Computed values

formula & space group & theory & result & expt. \\
\hline
C6H15BrN2O4 & P21 & r2SCAN+rVV10 & volume 9.3 Å^3/atom & volume 9.84 Å³/atom (299 K, diffraction) \\
Zr$_{2}$SbSe$_{6}$ & C2/m & r2SCAN+rVV10 & mean atoms-in-molecules (AIM) basin volume for Zr 13.4 Å^3; mean atoms-in-molecules (AIM) basin volume for Sb 19.3 Å^3; mean atoms-in-molecules (AIM) basin volume for Se 32.3 Å^3 & - \\
HgSb$_{2}$ & I4$_{1}$/amd & r2SCAN+rVV10 & enthalpy of formation 0.13 eV/atom & - \\
K2USb2Se6 & C2/m & HSE06 & calculated energy band gap 1.94 eV & - \\
BaMn3Ge2 & P63/mmc & r2SCAN & nearest-neighbour Mn–Ge distance 2.58 Å; Mn–Mn nearest-neighbor distance 2.71 Å; nearest-neighbour Ba–Ge distance 3.41 Å & - \\
AgPb2Br5 & C2/c & r2SCAN+rVV10 & occupied Br 4p band center relative to the valence band maximum -2.66 eV & - \\
TlBr$_{5}$ & Cm & r2SCAN+rVV10 & enthalpy of formation -0.30 eV/atom & - \\
LaNbGe & P4/nmm & r2SCAN & unscreened intraband plasma energy 3.38 eV; lowest of the three principal unscreened plasma energies 1.74 eV; energy of the lowest plasmon mode 14.82 eV; solar absorptance α$_{s}$ (opaque) 49 %; daylight transmission at 10 nm thickness 20 %; hyperbolic window width 0.00 eV & - \\
CoHC$_{5}$O$_{4}$ & C2/m & r2SCAN & main component V$_{zz}$ of the EFG tensor at Co -7.36 ×10²¹ V/m²; asymmetry parameter η of the Co EFG tensor 0.63; Co quadrupolar coupling constant C$_{Q}$ (absolute value) 74.7 MHz; max. NQR freq. (Co) 15.3 MHz; main component V$_{zz}$ of the EFG tensor at H 2.86 ×10²¹ V/m²; asymmetry parameter η of the H EFG tensor 0.04 & - \\
CaY$_{2}$Cu$_{6}$ & P6/mmm & r2SCAN & interband imaginary permittivity ε″ at 3 eV 9.1; interband imaginary permittivity ε″ at 5 eV 4.2 & - \\
MnPd$_{6}$Cu$_{3}$ & P2$_{1}$/m & r2SCAN & electronic density of states at the Fermi level N(E$_{F}$) 0.59 per eV per atom & - \\
Fe$_{7}$Pt & Im$\bar{3}$m & r2SCAN & Fe–Fe nearest-neighbor distance 2.52 Å; nearest-neighbour Fe–Pt distance 2.52 Å & - \\